r2SCAN gives CaPb2S3 in I4/mmm a formation energy per atom of -1.26 eV per atom. PBEsol gives vanadium chromium germanide (V3Cr3Ge2) in R32, no. 155 (-1.6% (0001) biaxial strain) a volume of 12.0 Å^3/atom. PBEsol+U predicts that calcium nickel manganese oxide (Ca3NiMnO6) in R-3c, no. 167 (remark: not the ground state) has a magnetization M of 0.45 μ_B/atom. evGW@r2SCAN predicts that rubidium potassium silver antimonide (Rb2KAg3Sb2) in R-3m, no. 166 (+1% (10-10) biaxial strain) has a calculated minimum direct energy gap of 2.170 eV. r2SCAN+rVV10 gives FeMoS4Cl in P4/nmm, no. 129 a volume of 25.3 Å^3/atom. PET-OMat-S (machine-learned potential) predicts that InGaSbAs in Pmm2, no. 25 has a formation energy per atom of -0.17 eV per atom. LDA predicts that Al3B3N4As2 in P3m1, no. 156 ((0001) biaxial strain, ε_∥ = -1.5%, ε_⊥ = 0) has a near-Fermi-level density of states (DOS, window half-width ≈ 0.4 eV) of 0.097 states/eV per atom. PBE0 predicts that CsBrCl2 in P63/mmc, no. 194 (+1% (0001) biaxial strain) has a calculated band gap E_g of 4.70 eV. LAK predicts that YAgSe2 in R-3m has a calculated minimum direct energy gap of 2.761 eV. HSE06 predicts that scandium sulfide (Sc2S3) in Fddd, no. 70 (+1.6% strain along [001], no Poisson relaxation) has a calculated band gap E_g of 2.01 eV. As measured, unstrained Sc2S3 (Fddd) has a band gap of 2.53 eV (powder, diffuse reflection spectroscopy). MACE-MPA-0 (machine-learned potential) gives Nb4W2CoAl intermetallic in R-3m, no. 166 a bulk modulus B_0 of 206 GPa. HISS+SOC predicts that hafnium zirconium nitride (HfZr5N6) in P-62m, no. 189 has a near-Fermi-level density of states (DOS, window half-width ≈ 0.4 eV) of 0.396 states/eV per atom. HSE06 predicts that Sc6TeSe in Amm2, no. 38 (+1% (001) biaxial strain) has a total energy per atom referenced to zero strain of 2.295 meV/atom and a mean in-plane stress σ_∥ (positive = tensile) of 1.487 GPa. HSE06 predicts that KAuSe2O8 in P-1, no. 2 (at the lattice parameters of KAuS2O8) has a calculated minimum direct energy gap of 3.861 eV and an optical transition energy (median) of 9.308 eV. r2SCAN gives AgCuHgSnTe4 in I-4 (+1.5% uniaxial strain along [100]) a total energy per atom referenced to zero strain of 0.607 meV/atom and an applied uniaxial stress (σ > 0 for tension) of 0.435 GPa. LDA predicts that Sr2Ag2PSb in P-6m2, no. 187 (pressure: 1.5 GPa) has a calculated band gap E_g of 0.00 eV.